Experimentally, unstrained YNiSb (F-43m) has a volume of 20.96 Å³/atom (diffraction). DFT-PBE gives yttrium nickel antimonide (YNiSb) (F-43m, cubic) (+1.2% biaxial strain in the (001) plane) a mean atomic volume of 22.0 Å^3/atom. optB88-vdW gives rock salt tin arsenide (at 1.5 GPa) a mean atomic volume of 24.9 Å^3/atom. Experiment gives Au (Fm-3m) at ambient pressure a volume of 16.96 Å³/atom (diffraction). DFT-PBEsol predicts that Au (gold) (Fm-3m, cubic) (at 3 GPa) has a mean atomic volume of 16.7 Å^3/atom. In the lab, unstrained BaAu2 (P6/mmm) shows a volume of 27.44 Å³/atom (diffraction). DFT-PBEsol gives the Ba-Au compound BaAu2 (P6/mmm, hexagonal) (-1% biaxial strain in the (10-10) plane) a mean atomic volume of 26.9 Å^3/atom.